orthorhombic CoPSe [Pca2$_1$] | hybrid DFT (HSE06) | calculated VBM–CBM gap: 1.7 eV
hexagonal Sc$_2$O$_2$S [P6$_3$/mmc] | DFT (PBE) | calculated VBM–CBM gap: 2.0 eV
ScNi2Al [P63/mmc] | DFT (r2SCAN) | calculated VBM–CBM gap: 0.0 eV
orthorhombic URhC$_2$ [Pmmn], no spin | DFT (r2SCAN) | calculated VBM–CBM gap: 0.0 eV
orthorhombic CaNb$_2$O$_4$ [Pmc2$_1$] | hybrid DFT (HSE06) | calculated VBM–CBM gap: 2.0 eV
monoclinic LiAgF$_3$ [P2$_1$/c] | DFT (r2SCAN) | calculated VBM–CBM gap: 0.8 eV
orthorhombic ZrI$_2$Cl$_2$ [Cmmm] | DFT (PBE) | calculated VBM–CBM gap: 0.4 eV
orthorhombic AgF$_2$ [Pbca] | hybrid DFT (HSE06) | calculated VBM–CBM gap: 2.7 eV [lab value: band gap 2.2 eV (alpha-AgF2, ceramic, spectroscopic ellipsometry)]
triclinic Bi$_2$OCl$_2$F$_2$ [P-1] | hybrid DFT (HSE06) | calculated VBM–CBM gap: 4.6 eV
anti-CdCl2-type Cs2O [R-3m] | DD-r2SCANH with spin-orbit coupling | calculated VBM–CBM gap: 2.8 eV [lab value: band gap 2.0 eV (approximate)]
orthorhombic LiRh$_2$B$_2$ [Fddd] | DFT (r2SCAN) | calculated VBM–CBM gap: 0.0 eV
monoclinic BaLu$_2$F$_8$ [C2/m] | hybrid DFT (HSE06) | calculated VBM–CBM gap: 9.4 eV
scheelite-type SrWO$_4$ | hybrid DFT (HSE06) | calculated VBM–CBM gap: 6.2 eV
rhombohedral LaGdI$_6$ [R3] | r2SCAN+rVV10 | calculated VBM–CBM gap: 2.6 eV
cubic HfAuAl [F-43m] | hybrid DFT (HSE06) | calculated VBM–CBM gap: 0.9 eV
trigonal Rb$_2$SiF$_6$ [P-3m1], no spin | DFT (r2SCAN) | calculated VBM–CBM gap: 8.4 eV